Calculated properties

Experimentally, unstrained CuSe (P63/mmc) has a volume of 19.31 Å³/atom (diffraction).
Task: estimate the DFT (r2SCAN) result for CuSe (Cmcm) (+2.25% uniaxial strain along [001]).
Answer: mean atomic volume 20.0 Å3/atom

Q: What does DFT (PBEsol) give for MgNi<sub>4</sub>S<sub>6</sub> (R-3, No. 148)?
A: The D(E) averaged from about 0.4 eV below to about 0.4 eV above E<sub>F</sub> is 0.587 states/eV per atom, the arithmetic mean of the Voigt and Reuss shear moduli is 37.38 GPa, the Hill Young's modulus E<sub>H</sub> is 101.9 GPa, the elastic modulus C<sub>11</sub> is 171.7 GPa, the elastic modulus C<sub>12</sub> is 93.20 GPa and the elastic modulus C<sub>13</sub> is 99.61 GPa.

Task: estimate the SCAN result for W<sub>4</sub>Ti (R-3m, No. 166).
Answer: D(E) averaged from about 0.2 eV below to about 0.2 eV above E<sub>F</sub> 0.397 states/eV per atom

Q: What does revPBE give for BiTaSe<sub>4</sub> (Cmmm, No. 65) (remark: doubtful: it includes the strain energy of another functional's geometry)?
A: The enthalpy of formation is -0.28 eV per atom.

Q: What does SevenNet-l3i5 (machine-learned potential) give for Ru<sub>7</sub>Co (P4/mmm, No. 123) (+0.8% axial strain in the [001] direction)?
A: The mean atomic volume is 13.6 Å3/atom.

Q: What does DFT (r2SCAN) give for Cs2SnPCl (P-6m2, #187) (on the lattice of Cs2TiPCl) (remark: doubtful)?
A: The D(E) averaged from about 0.2 eV below to about 0.2 eV above E<sub>F</sub> is 0.406 states/eV per atom.

Experimentally, Fe (Im-3m) has a Debye temperature of 470 K (compiled low-temperature limit).
Task: estimate the DFT (PBE) result for ferrite (Fe).
Answer: elastic Debye temperature θ<sub>D</sub> 470.2 K

Q: What does DFT (PBEsol) give for MnAu (C2/m)?
A: The mean atomic volume is 15.6 Å3/atom.